At the LAK level, rock-salt CaS in Fm$\bar{3}$m shows a V/N of 23 A^3/atom. In experiments on it, the volume is 23.03 Å³/atom (diffraction).
At the BLYP level, MoO$_{4}$Zn in P$\bar{1}$ shows a V/N of 16 A^3/atom. Measurements on MoO4Zn (P-1) find a volume of 14.27 Å³/atom (diffraction).
At the GGA-PBE level, C$_{2}$CaK$_{2}$O$_{6}$ in R$\bar{3}$m shows a V/N of 14 A^3/atom. Experiment gives it a volume of 13.76 Å³/atom (diffraction).
According to r²SCAN0, ferroelectric LiNbO$_{3}$ has a V/N of 10 A^3/atom. Experiment gives it a volume of 10.62 Å³/atom (diffraction).
According to revPBE, NiAs-type PtSn in P63/mmc has a V/N of 21 A^3/atom. In experiments on it, the volume is 19.78 Å³/atom (diffraction).
At the GGA-PBE level, scacchite (Cl$_{2}$Mn) in R$\bar{3}$m shows a V/N of 26 A^3/atom.
According to BEEF-vdW, NaCl-type AsYb has a V/N of 25 A^3/atom. Measurements on it find a volume of 23.12 Å³/atom (diffraction).
According to optB86b-vdW, Ni$_{2}$Si in Pnma has a V/N of 11 A^3/atom. Experimentally, it has a volume of 10.87 Å³/atom (diffraction).